Computed values

Crystal; Symmetry; System; experimental value; Theory; Remark; Result
(11-20)-oriented rhombohedral BaSr2Cu surface; R-3m, #166; 6.5 Å thick layer; -; PBEsol; -; vacuum work function 2.61 eV
(110)-oriented monoclinic Sr2Nb2O7 surface; C2/m, #12; 16.9 Å thick layer; -; r2SCAN; -; E_vac − E_CBM 2.08 eV
ScTaFe4; F-43m; -; ScTaFe4 (alloy, P63/mmc): ordered moment 0.32 μB (for Fe, 1.5 K, neutron powder diffraction); r2SCAN+rVV10; -; "D(E) averaged from about 0.4 eV below to about 0.4 eV above EF 0.533 states/eV per atom; spin polarization near the Fermi level 6.51 %; maximum atom-resolved spin moment 2.444 μ_B"
orthorhombic BaPtAl2; Cmcm, #63; Al_Pt× center, supercell size: 32 atoms; -; MS-B86bl; -; D(E) averaged from about 0.4 eV below to about 0.4 eV above EF 0.504 states/eV per atom
monoclinic Ba2ZnAsSb; P21/m, #11; -; -; r2SCAN+D4; -; formation energy from the elements -1.08 eV atom⁻¹
Sr3AgIn; -; thin film exposing the (001) face, ~11 Å thick ({110} of the parent tetragonal lattice); -; PBEsol; -; "a-axis length 5.650 Å; b 21.66 Å; average nearest-neighbor distance 3.244 Å; thickness d from the bottommost to the topmost atom 8.598 Å"
monoclinic Co2Cu5; C2/m, #12; -; -; PBEsol; -; lowest ω_opt(Γ) (< 0 if imaginary) 117.9 cm^-1
(11-20)-oriented trigonal WMo2AlN4 surface; P3m1, #156; 7.4 Å thick layer; -; rev-vdW-DF2; doubtful: it includes the strain energy of another functional's geometry; surface energy 1.61 J/m2
(11-20)-oriented hexagonal Ti2PBi surface; P63/mmc, #194; 3.6 Å thick layer; -; HSE06; -; theoretical VBM–CBM gap 0.00 eV
(100)-oriented monoclinic Pd8SbTe2 surface; C2/m, #12; 7.1 Å thick layer; -; PBEsol+DMFT; -; "largest persistent d-electron local moment in the paramagnet 0.020 μ_B; largest instantaneous d-electron local moment 0.690 μ_B; QP mass enhancement 1.045"
triclinic SrHgAs2O7; P-1, #2; Ag_Hg center, site fraction 1/4; -; HSE06; -; "theoretical HOMO-LUMO energy gap ΔEHL 2.168 eV; total spin magnetic moment of the cell 1 μ_B; maximum atom-resolved spin moment 0.562 μ_B"
YSc5AlN7; Cm; neutral Sc vacancy (site 4 of 5), 42-atom cell; -; HSE06; -; "theoretical largest gap near EF 1.478 eV; theoretical HOMO-LUMO energy gap ΔEHL 0.000 eV"
monoclinic Ag2ZnSiO4; Pc, #7; As_Zn center, site fraction 1/4; -; PBEsol; -; energy of substitution 2.21 eV
orthorhombic Hf4Bi3Sb5; Fmm2, #42; -; -; r2SCAN+SOC; -; V/N 25.2 A^3/atom
triclinic PbBiPO5; P-1, #2; -; -; r2SCAN+rVV10; -; V/N 14.8 A^3/atom
cubic Y6In2N; Fm-3m, #225; -; -; optB88-vdW; doubtful; D(E) averaged from about 0.4 eV below to about 0.4 eV above EF 0.738 states/eV per atom
(110)-oriented rocksalt CeN surface; -; 7.1 Å thick layer; -; PET-OMat-S (machine-learned potential); -; surface energy 1.29 J/m2
TaNb2VN4; P3m1; neutral V vacancy, 32-atom cell; -; HSE06; -; "D(E) averaged from about 0.4 eV below to about 0.4 eV above EF 0.172 states/eV per atom; spin polarization near the Fermi level 15.07 %; total spin magnetic moment of the cell 1.903 μ_B; maximum atom-resolved spin moment 0.771 μ_B"
tetragonal LaTi2Ir2; I4/mmm, #139; Ti_i× center, supercell size: 25 atoms; -; BEEF-vdW; -; D(E) averaged from about 0.4 eV below to about 0.4 eV above EF 0.850 states/eV per atom
hexagonal CaCuSb; P63/mmc, #194; V_Cu× center, supercell size: 24 atoms; -; optB88-vdW; -; D(E) averaged from about 0.4 eV below to about 0.4 eV above EF 0.203 states/eV per atom
monoclinic Ga2Al3BSb5As; Cm, #8; -; -; B3LYP; -; theoretical VBM–CBM gap 1.18 eV
tetragonal Ag12Sn2BiSb; I4/mmm, #139; -; -; TPSS; doubtful: it includes the strain energy of another functional's geometry; ΔE_mix vs. P4/mmm Ag6SnSb and P4/mmm Ag6SnBi 0.933 meV atom⁻¹
InGaTe3; Cmc21; -; -; BEEF-vdW; -; median of the energy distribution of optical transitions 2.793 eV
monoclinic WP4; C2/c, #15; As_P center (next to 2 P and 2 W), site fraction 1/24; -; HSE06; doubtful: it includes the strain energy of another functional's geometry; energy of substitution 0.62 eV
(001)-oriented monoclinic Mg2Pd2Ga3 surface; C2/m, #12; 6.2 Å thick layer; -; WC; -; D(E) averaged from about 0.2 eV below to about 0.2 eV above EF 0.872 states/eV per atom
monoclinic Y6GeTe3Se2; C2/m, #12; -; -; HSE06; -; D(E) averaged from about 0.4 eV below to about 0.4 eV above EF 0.339 states/eV per atom
(100)-oriented triclinic TlSbS2 surface; -; 8.6 Å thick layer; bulk TlSbS2 (P-1): smallest direct gap 1.69 eV (300 K, reflectivity); LDA; -; theoretical Eg (direct) 1.302 eV
BaIrGe3; I4mm; Pb substituting for Ge (4-fold site), 1 in 15; -; r2SCAN+rVV10; -; energy of substitution 0.65 eV
orthorhombic AgS2; Fmmm, #69; 2D slab, 2 ML; -; HSE06+D3(BJ); -; valence band maximum below the vacuum level 5.67 eV
Cr5Co; Cmmm; (100) surface, 4.0 Å film; -; r2SCAN; doubtful: the cells may be in different spin or electronic states, so their differences needn't come from the stated change; "D(E) averaged from about 0.2 eV below to about 0.2 eV above EF 1.182 states/eV per atom; spin polarization near the Fermi level -6.49 %; maximum atom-resolved spin moment 1.777 μ_B"
(010)-oriented monoclinic Y2PdGa2 surface; C2/m, #12; 6.4 Å thick layer; -; r2SCAN; -; theoretical VBM–CBM gap 0.00 eV
(010)-oriented orthorhombic Rh2AgZn3 surface; Cmmm, #65; 19.0 Å thick layer; -; PET-MAD-S 1.6 (machine-learned potential); -; surface energy 1.65 J/m2